DFT results

Al1 O6 Pd2 in P2/m, No. 10 / DFT-r2SCAN / elastic shear modulus: 101 GPa / E: 261 GPa
O6 Rb1 Ru2 in P6$_{3}$/mcm, No. 193 / DFT-r2SCAN / elastic shear modulus: 22 GPa / E: 59 GPa
Al3 H1 Li1 N3 O1 in C2/m, No. 12 / DFT-r2SCAN / elastic shear modulus: 52 GPa / E: 123 GPa
B3 Fe9 H8 N1 O40 Si12 in P1, No. 1 / r2SCAN+U+rVV10 / elastic shear modulus: 16 GPa / E: 43 GPa
KTi3Sn2Sb3 in P6/mmm / r2SCAN+rVV10 / elastic shear modulus: 12 GPa / E: 33 GPa
Mg1 O1 Y1 in Cmce, No. 64 / DFT-r2SCAN / elastic shear modulus: 23 GPa / E: 61 GPa
Rh1 Sc1 Se1 in F-43m, No. 216 / DFT-r2SCAN / elastic shear modulus: 39 GPa / E: 107 GPa
Na1 O10 Ti5 in P2/m, No. 10 / DFT-r2SCAN / elastic shear modulus: 63 GPa / E: 165 GPa
Br1 K1 O16 Sr7 Te1 V4 in P1, No. 1 / DFT-r2SCAN / elastic shear modulus: 18 GPa / E: 47 GPa
Ba1 Mg1 Se2 in Pnma, No. 62 / DFT-r2SCAN / elastic shear modulus: 20 GPa / E: 52 GPa
Al2 Ir2 Zn1 in P-3m1, No. 164 / DFT-r2SCAN / elastic shear modulus: 70 GPa / E: 185 GPa
Sc3HfTaSnB8Sb in P3m1 / DFT-r2SCAN / elastic shear modulus: 115 GPa / E: 271 GPa
O2 Sc1 Tl1 in R-3m, No. 166 / r2SCAN+rVV10 / elastic shear modulus: 51 GPa / E: 134 GPa
Al4 H3 N5 in P3, No. 143 / DFT-r2SCAN / elastic shear modulus: 38 GPa / E: 100 GPa
α-Y$_{2}$Si$_{2}$O$_{7}$ / r2SCAN+rVV10 / elastic shear modulus: 55 GPa / E: 141 GPa [measured: Y2Si2O7 (C2/m): shear modulus = 65 GPa; Y2Si2O7 (beta (type C), C2/m): Young's modulus = 188 GPa (ceramic, 300 K, nanoindentation)]
beta-brass (CuZn) / DFT-r2SCAN / elastic shear modulus: 40 GPa / E: 110 GPa [measured: shear modulus = 36.9 GPa (298 K, Hill average of single-crystal elastic constants, ultrasonic); CuZn (bcc): Young's modulus = 98.067 GPa (polycrystal)]
F2 O1 Ru1 in C2/c, No. 15 / DFT-r2SCAN / elastic shear modulus: 47 GPa / E: 103 GPa
N18 Ta35 W1 in P1, No. 1 / DFT-r2SCAN / elastic shear modulus: 160 GPa / E: 408 GPa
Ag2 Au4 Pt3 in Cm, No. 8 / DFT-r2SCAN / elastic shear modulus: 38 GPa / E: 106 GPa
Cd1 O3 Rh1 in R-3, No. 148 / DFT-r2SCAN / elastic shear modulus: 43 GPa / E: 118 GPa
O9 Sb2 Zn4 in P-3c1, No. 165 / DFT-r2SCAN / elastic shear modulus: 62 GPa / E: 165 GPa
normal spinel MgGa$_{2}$O$_{4}$ / DFT-r2SCAN / elastic shear modulus: 85 GPa / E: 222 GPa
Ag1 Na7 Te4 in P-43m, No. 215 / r2SCAN+rVV10 / elastic shear modulus: 12 GPa / E: 32 GPa
La8 Si1 Te7 in Fm-3m, No. 225 / r2SCAN+rVV10 / elastic shear modulus: 30 GPa / E: 76 GPa